Computed values

According to PET-OMAD-S (machine-learned potential), a (112̄0)-oriented CsLiS surface in P6₃/mmc (8.5 Å slab) has a surface energy per unit area of 0.32 J m⁻².
According to PBEsol, the (101̄0) facet of potassium hexafluorogermanate (K₂GeF₆) in P3̄m1 (14.6 Å slab) has a surface energy per unit area of 0.21 J m⁻².
According to PBEsol, sodium yttrium sulfide (NaYS₂) in R3̄m has a mean atomic volume of 22.1 Å3/atom. As measured, it has a volume of 22.49 Å³/atom (302 K, diffraction).
According to PBEsol, a (001)-oriented orthorhombic stannous fluoride surface (16.5 Å slab) (remark: doubtful: the cells may differ in a second way, such as a distortion that only some of them made, so their differences needn't come from the stated change) has a surface energy per unit area of 0.19 J m⁻².
According to PBE+D3(BJ), 4H-tin disulfide has an a-axis length of 3.663 Å, a c of 11.61 Å, a mass per unit volume of 4.500 g/cm³, a mean nearest-neighbour (NN) spacing of 2.579 Å and an average interlayer spacing of 5.807 Å. Measurements on it find a = 3.65, c = 11.8 Å (berndtite-4H). Measurements on SnS2 (α) find a density of 4.5 g/cm³.
According to r2SCAN, the (010) facet of titanium monosilicide (TiSi) in Cmmm (12.6 Å slab) has a DOS within ~0.2 eV of E_F of 0.631 states/eV per atom.
At the PET-OMat-S (machine-learned potential) level, a (110)-oriented CoOsSb₄ surface in P2/m (8.5 Å slab) shows a surface energy per unit area of 0.81 J m⁻².
At the PBEsol level, NbO₈Sc₂Ta in C222 shows an average nearest-neighbor distance around Nb (CN = 6) of 1.980 Å.
At the MACE-MPA-0 (machine-learned potential) level, a silver atom occupying a molybdenum lattice site in Mo₂TaW in Fm3̄m (on 1 of 16 sublattice sites) shows a substitution energy E_sub of 2.03 eV.
According to r2SCAN, the (010) facet of nisbite (nickel diantimonide) (6.4 Å slab) has a work function φ of 4.50 eV.
According to PBE, a (112̄0)-oriented N₂TaV surface in P6̄m2 (7.2 Å slab) has a surface energy per unit area of 2.91 J m⁻².
At the r2SCAN level, Pb₄PtRh in I422 shows a calculated band gap of 0.00 eV.
At the PBEsol level, a (110)-oriented L10 GaTi surface in P4/mmm (9.8 Å slab) shows a DOS within ~0.2 eV of E_F of 0.824 states/eV per atom.
At the PBE+D3(BJ) level, a sheet of Janus SSeSn in P3m1 (N = 2 layers) shows a cleavage energy E_cl of 0.36 J m⁻².
At the r2SCANh level, O substituting for N (site 4 of 4) in Ga5AlN6 in R3 (16.7% O) shows a calculated largest E_g near the Fermi energy of 1.981 eV and a calculated E_LUMO − E_HOMO of 0.000 eV.
According to MACE-MPA-0 (machine-learned potential), CN₃NbTi₃ in Cm has a formation energy of -1.42 eV/atom.
According to PBEsol, LaSn₂ in Cmmm has a formation energy of -0.74 eV/atom.
At the PBE+D3(BJ) level, a sheet of ordered Hf₀.₆Zr₀.₄S₂ in C2/m (N = 2 layers) shows a cleavage energy E_cl of 0.42 J m⁻².
At the optB88-vdW level, the (110) surface of TiPtSi in F-43m (8.3 Å film) (remark: doubtful: it includes the strain energy of another functional's geometry) shows a surface energy per unit area of 2.32 J m⁻².
At the LDA level, AlCo₂Fe in P4/mmm shows a total magnetic moment per atom of 1.15 μB per atom. Experiment gives AlCo2Fe (Fm-3m) a saturation moment per atom of 1.35 μB (polycrystal, 4.2 K, SQUID magnetometry).
According to LDA, a (100)-oriented AsOYZn surface in P4/nmm (5.9 Å slab) has a CBM depth below vacuum of 3.12 eV.
According to PBE+D3(BJ), Cd substituting for In in wurtzite InN in P63mc (5.56% Cd) (remark: doubtful) has a net spin magnetisation per cell of 0.000 μB and a maximum atom-resolved spin moment of 0.000 μB.
According to r2SCAN, Ca substituting for K (10-fold site) in K4CdAs2 in R-3m (1 in 16) has a substitution energy E_sub of -0.04 eV.
According to PBE0, Se substituting for P (next to 3 Al and 1 In) in InAl2P2As in P3m1 (12.5% Se) has a calculated E_LUMO − E_HOMO of 0.000 eV.
According to PBE, a (110)-oriented GeLi surface in I4₁/a (7.0 Å slab) has a mean nearest-neighbour (NN) spacing of 2.645 Å, a slab thickness d between the centres of the outermost atoms of 5.864 Å and a separation of the closest pair of atoms of 2.547 Å.
According to PBEsol, an aluminum atom occupying a silicon lattice site (site 3 of 3) in 6H-silicon carbide (on 1 of 24 sublattice sites) has an a-axis length of 3.084 Å, a c of 15.18 Å, an average distance from the impurity site to the 4 nearest atoms of 1.978 Å and a volumetric strain based on volume per atom of 0.663 %.
At the r2SCAN level, a (112̄0)-oriented CrMo₂N₄W surface in P3̄m1 (7.0 Å slab) (remark: doubtful) shows a DOS within ~0.2 eV of E_F of 0.608 states/eV per atom.
At the SevenNet-l3i5+D3(BJ) (machine-learned potential) level, YPb2TaO6 in Amm2 shows a formation energy of -2.34 eV/atom.
According to PBE0@PBE, a (100)-oriented Al₄As₂GaP₃ surface in Imm2 (7.9 Å slab) has a calculated smallest direct gap of 2.687 eV.
According to r2SCAN+rVV10, a tungsten atom occupying a molybdenum lattice site in 2H-molybdenum disulphide (+0.75% biaxial strain in the (0001) plane, 1/8 doping) has a substitution energy E_sub of 0.21 eV.
At the r2SCAN+D3(BJ)-ATM level, a sheet of arsenic tritelluride (As₂Te₃) in C2/m (N = 2 layers) shows a calculated smallest direct gap of 0.668 eV. Measurements on bulk As2Te3 (monoclinic, C2/m) find a band gap of 1.0 eV (0 K).
At the LDA level, the (11-20) surface of InGaNSb in P3m1 (7.8 Å film) (remark: doubtful: it includes the strain energy of another functional's geometry) shows a surface energy per unit area of 0.30 J m⁻².